PBEsol+D3 gives cubic aluminum antimonide (6 GPa) a theoretical lowest direct bandgap of 2.420 eV. As measured, AlSb (F-43m) at ambient pressure has a smallest direct gap of 2.22 eV.
PW91 predicts that ScGaAl2N4 (space group P-42m) (+3.6% biaxial strain in the (001) plane) has a theoretical lowest direct bandgap of 2.950 eV.
GW (G0W0@PBE) gives NaO2Tl (space group R-3m, No. 166) a theoretical lowest direct bandgap of 1.632 eV.
HSE06@PBE gives cesium hexachlorogermanate (space group Fm-3m, No. 225) a theoretical lowest direct bandgap of 3.517 eV.